## B2NP [P3m1], at 1.5 GPa
HSE06 results
theoretical Eg: 1.2 eV

## rock-salt MgSe [Fm-3m]
GGA-PBEsol results
theoretical Eg: 1.8 eV
experimental value: MgSe (zinc blende, F-43m): band gap = 4.05 eV (300 K)

## zinc-blende CdTe [F4̄3m]
GGA-PBE results
theoretical Eg: 0.7 eV
experimental value: band gap = 1.45 eV (cubic)

## Al₃PAs₂ [I4̄m2]
r²SCAN results
theoretical Eg: 1.8 eV

## vacancy-ordered double perovskite Rb₂TeBr₆ [Fm3̄m]
GGA-PBE results
theoretical Eg: 2.0 eV
experimental value: optical gap = 2.19 eV (optical)

## PtCu [P6₃/mmc]
LDA results
theoretical Eg: 0.0 eV

## antiperovskite Sr₃NSb, 2 GPa
GGA-PBEsol results
remark: doubtful: the gap is so narrow that the bands may be crossed or inverted
theoretical Eg: 0.1 eV
experimental value: Sr3NSb (Pm-3m) at ambient pressure: band gap = 1.15 eV (powder, diffuse reflectance)

## diamond (C), uniaxial [001] strain of +1.6%, laterally clamped
GW (G₀W₀@PBE) results
theoretical Eg: 5.2 eV
experimental value: C (diamond, Fd-3m): band gap = 5.47 eV (undoped)

## rock-salt LaP, +0.75% [001] uniaxial strain
LDA (VWN) results
theoretical Eg: 0.0 eV

## rock-salt TaC [Fm-3m]
r²SCAN results
theoretical Eg: 0.0 eV

## ScAlP2 [P3m1]
GGA-PBEsol results
theoretical Eg: 1.6 eV

## K2Te [Fm-3m]
GW (G₀W₀@PBE) results
theoretical Eg: 3.7 eV

## hcp La [P6₃/mmc]
PBEsol+SOC results
theoretical Eg: 0.0 eV
experimental value: La (fcc, Fm-3m): band gap = 0 eV (a metal, no gap)

## cubic BAs [F4̄3m], 2.5 GPa
HSE06@PBE results
theoretical Eg: 1.8 eV
experimental value: BAs (cubic (zinc blende), F-43m) at ambient pressure: band gap = 1.82 eV (single crystal, 300 K, UV-visible absorption)

## zinc-blende AlP [F4̄3m], uniaxial [001] strain of +2%, laterally clamped
GGA-PBEsol results
theoretical Eg: 1.4 eV
experimental value: unstrained AlP (F-43m): band gap = 2.45 eV (300 K)

## Cd2SSe [P-4m2]
WC results
theoretical Eg: 0.7 eV

## Mo [Im3̄m], +0.8% equibiaxial strain in (001)
LDA results
theoretical Eg: 0.0 eV
experimental value: unstrained Mo (Im-3m): band gap = 0 eV (a metal, no gap)

## ScAl₂N₃ [P3m1], keeping the GaAl₂N₃ lattice
GW (G₀W₀@PBE) results
theoretical Eg: 4.0 eV

## ZrNbCN [P3m1]
GGA-PBEsol results
theoretical Eg: 0.0 eV

## cubic InP [F4̄3m], -1.5% equibiaxial strain in (111)
HSE06@PBE results
theoretical Eg: 1.4 eV
experimental value: unstrained InP (F-43m): band gap = 1.3 eV (300 K)

## IrNi [P3̄m1]
GGA-PBEsol results
theoretical Eg: 0.0 eV

## GaBPSb [P3m1]
PBE0@PBE results
theoretical Eg: 1.9 eV

## NaCl-type CaTe
GW (G₀W₀@PBE) results
theoretical Eg: 2.7 eV
experimental value: optical gap = 4.1 eV

## L12 AuAg3 [Pm-3m]
GGA-PBE results
theoretical Eg: 0.0 eV